compound & space group & system & functional & result & measured \\
\hline
Co2B & I4/mcm & - & HSE06 & density of states within about 0.4 eV of the Fermi level 0.237 states/eV per atom; spin polarisation near the Fermi level -23.66 %; largest spin moment on one atom 1.673 μB & ordered moment 0.81 μB (single crystal, for Co, magnetometry) \\
ReAgF6 & R-3, #148 & Fe_Re defect, 1-in-4 replacement & GGA-PBEsol & density of states within about 0.4 eV of the Fermi level 0.421 states/eV per atom; spin polarisation near the Fermi level 97.74 %; net spin moment of the cell 9 μB & - \\
β-Ti3Au & Pm-3n, #223 & - & rev-vdW-DF2 & density of states within about 0.4 eV of the Fermi level 1.112 states/eV per atom & - \\
Ru2Co3NiAl6 & Pmmm & Ge substituting for Al (next to 6 Al, 4 Co, 2 Ni and 2 Ru), 1 in 12 & r²SCAN & density of states within about 0.4 eV of the Fermi level 0.368 states/eV per atom & - \\